First-principles data

DFT (PBE) run on KPb2SbF2 (P-6m2, no. 187), under 2 GPa pressure finished: density of electronic states g(E) within roughly 0.2 eV on either side of the Fermi level = 0.123 states/eV per atom
PET-OMat-S (machine-learned potential) run on Sr2PbO4 (I4/mmm), at 4 GPa finished: shear modulus (VRH average) = 55.75 GPa, Hill-averaged Young's modulus = 143.4 GPa, elastic stiffness coefficient c11 = 197.7 GPa, elastic stiffness coefficient c12 = 44.86 GPa, elastic stiffness coefficient c13 = 75.72 GPa, elastic stiffness coefficient c33 = 225.8 GPa
DFT (PBE) run on filled skutterudite LaRu4As12 finished: K_0 = 123 GPa
DFT (PBEsol) run on La2LuScO6 (Pm, no. 6) finished: ΔH_f = -3.52 eV per atom
PET-OMAD-S (machine-learned potential) run on gray tin (Sn) finished: atomic volume = 34.8 Å3/atom [measured: volume = 34.19 Å³/atom (diffraction)]
SevenNet-l3i5 (machine-learned potential) run on hexagonal close-packed Ag finished: frequency of the lowest Γ-point optical mode (negative values denote imaginary frequencies) = 63.44 cm⁻¹
PBE+D4 run on Sr2SeSO2 (Cc, no. 9), (001) biaxial strain, ε_∥ = +3%, ε_⊥ = 0 finished: electron effective mass m* = 0.76 mₑ
HSE06@PBE run on WMo3Se2Te6 (P3m1, no. 156), +0.75% uniaxial deformation along [0001] finished: computed lowest direct band-gap energy E_dir = 1.362 eV
RPBE run on Pb2FeTaO6 (P4/mmm, no. 123) finished: atomic volume = 13.4 Å3/atom
DFT (PBE) run on YNi2Si2 (I4/mmm) finished: density of electronic states g(E) within roughly 0.2 eV on either side of the Fermi level = 0.633 states/eV per atom
PBE+D3(BJ) run on rock-salt ZnS (Fm-3m, no. 225) (remark: without LO-TO splitting) finished: highest Γ-point phonon frequency = 114 cm⁻¹ [measured: ZnS (F-43m): highest zone-centre phonon = 277 cm⁻¹ (Raman scattering at room temperature)]
r2SCAN meta-GGA run on Bi2RuFeO6 (C2/m, no. 12), under 3 GPa pressure finished: longest Fe–neighbour distance in the first coordination sphere = 1.992 Å, (V − V_0)/V_0 = -2.131 %
SevenNet-0+D3(BJ) (machine-learned potential) run on double perovskite Sr2AlTaO6 finished: atomic volume = 11.9 Å3/atom
DFT (PBE) run on HfNb5N6 (P-6m2, no. 187), keeping the HfZr5N6 lattice finished: density of electronic states g(E) within roughly 0.4 eV on either side of the Fermi level = 0.366 states/eV per atom
DFT (PBEsol) run on Ba2SrTi3O9 (P4mm, no. 99), (100) biaxial strain, ε_∥ = +3%, ε_⊥ = 0 finished: mean nearest-neighbour (NN) spacing = 2.080 Å, minimum first-shell distance around Ba = 2.803 Å, longest Ba–neighbour distance in the first coordination sphere = 3.035 Å
DFT (PBEsol) run on V2O2Se (I41md, no. 109), under 4.5 GPa pressure (remark: doubtful) finished: largest atomic spin magnetic moment = 0.000 μB
SevenNet-0 (machine-learned potential) run on BaCaZr2O6 (P4/mmm, no. 123), P4/mmm configuration 1 prior to optimization finished: atomic volume = 14.9 Å3/atom
DFT (PBE) run on Sr3Pt2O7 (C2/m, no. 12) finished: density of electronic states g(E) within roughly 0.4 eV on either side of the Fermi level = 0.203 states/eV per atom
DFT (PBEsol) run on Ba2MnCoO6 (P4/mmm) finished: density of electronic states g(E) within roughly 0.2 eV on either side of the Fermi level = 0.580 states/eV per atom, near-E_F spin polarization = 24.10 %, largest atomic spin magnetic moment = 2.405 μB
MACE-MPA-0 (machine-learned potential) run on rock-salt InAs (Fm-3m) finished: atomic volume = 23.4 Å3/atom [measured: InAs (F-43m): volume = 27.79 Å³/atom (diffraction)]
PET-OMAD-S (machine-learned potential) run on LiPF6 (R-3, no. 148), +3% equibiaxial strain in (0001) finished: atomic volume = 11.9 Å3/atom
r2SCAN meta-GGA run on AlB3N4 (P-4m2, no. 115), +1.5% equibiaxial strain in (110) finished: electron effective mass m* = 0.46 mₑ
r2SCAN meta-GGA run on SnPbSeTe (P4/mmm, no. 123), -1.5% uniaxial deformation along [001] finished: unit cell dimension a = 4.470 Å, lattice constant c = 6.184 Å, density = 7.155 g/cc, mean nearest-neighbour (NN) spacing = 3.092 Å, minimum first-shell distance around Te = 3.092 Å, longest Te–neighbour distance in the first coordination sphere = 3.161 Å
DFT-LDA run on TaWMoP3 (P3m1, no. 156), uniaxial [0001] strain of +4.5%, laterally clamped finished: E(ε) − E(0) = 41.93 meV/atom, axial stress under uniaxial loading (tensile positive) = 19.97 GPa
DFT (PBEsol) run on FePt4Co3 (P-4m2, no. 115), -0.75% equibiaxial strain in (001) finished: computed bandgap energy = 0.00 eV
RPBE run on Pt6PbSb (P4/mmm, no. 123), uniaxial [110] strain of +1.5%, laterally clamped finished: density of electronic states g(E) within roughly 0.2 eV on either side of the Fermi level = 0.569 states/eV per atom, E(ε) − E(0) = 2.678 meV/atom, axial stress under uniaxial loading (tensile positive) = 2.678 GPa
DFT (PBEsol) run on AlCu (Pmmn, no. 59), +2.4% equibiaxial strain in (010) finished: density of electronic states g(E) within roughly 0.2 eV on either side of the Fermi level = 0.282 states/eV per atom, mean magnitude of the group velocity on the Fermi surface = 8.192 10⁵ m/s
rigid-ion Morse (force field) run on bronze-phase TiO2, -3% equibiaxial strain in (001) (remark: doubtful: it relaxed to a cell whose proportions differ from the given one's by over 8%) finished: E(ε) − E(0) = 27.06 meV/atom, average in-plane stress (tensile positive) = -12.58 GPa
DFT (PBEsol) run on chalcopyrite ZnGeAs2, +3% equibiaxial strain in (001) finished: atomic volume = 23.1 Å3/atom [measured: unstrained ZnGeAs2 (I-42d): volume = 22.40 Å³/atom (diffraction)]
DFT (PBEsol) run on Ba2TiSnO6 (P4/mmm, no. 123), (001) biaxial strain, ε_∥ = -1.5%, ε_⊥ = 0 (remark: doubtful) finished: E(ε) − E(0) = 8.194 meV/atom
DFT (PBEsol) run on In4PAs2Sb (Pmm2, no. 25), -2.4% equibiaxial strain in (001) finished: computed bandgap energy = 0.00 eV
PBE+D3(BJ) run on As2AlB3N6 (P3m1, no. 156), under 8 GPa pressure finished: unit cell dimension a = 2.636 Å, lattice constant c = 19.06 Å, density = 4.245 g/cc, mean nearest-neighbour (NN) spacing = 1.710 Å